First-principles data

PBEsol gives InAuO (Cmme, no. 67) (at 9 GPa) a volume per atom of 17 Å³ per atom. In experiments on SrF2 (Fm-3m), the volume is 15.54 Å³/atom (diffraction). PBEsol predicts that cubic strontium fluoride has a volume per atom of 16 Å³ per atom. PET-OMat-S (machine-learned potential) gives Pb5Se3Te2 (C2/m) a volume per atom of 32 Å³ per atom. rVV10 gives SnPBr (P3m1, no. 156) (at 2 GPa) a volume per atom of 26 Å³ per atom. MACE-MPA-0 (machine-learned potential) predicts that Mg2ZnO3 (P3m1, no. 156) (P3m1 order with 17% unlike pairs) has a volume per atom of 12 Å³ per atom. vdW-DF-cx predicts that In6P5As (R3, no. 146) has a volume per atom of 27 Å³ per atom. PBEsol predicts that SnHfSiO6 (P2) (-2% biaxial strain in the (001) plane) has a volume per atom of 20 Å³ per atom. When HgCl (I4/mmm) is measured, the volume is 27.35 Å³/atom (diffraction). r²SCAN+D4 gives calomel (dimercury dichloride) a volume per atom of 28 Å³ per atom.